formula; symmetry; theory; result; measured
cubic Br3CsPb; No. 221; r2SCAN+D3(BJ); "hole mass (harmonic mean over directions) 0.162 m_e; shear modulus (Hill average) 9.65 GPa; Young's modulus (Hill average) 25.29 GPa; elastic constant C11 53.16 GPa; elastic constant C12 6.76 GPa"; Br3CsPb (Pnma): hole mass = 0.26 m_e (angle-resolved photoelectron spectroscopy), Young's modulus = 15.8 GPa
Li3SbTe3S; R3m; GGA-PBE; volume 37.1 Å³ per atom; -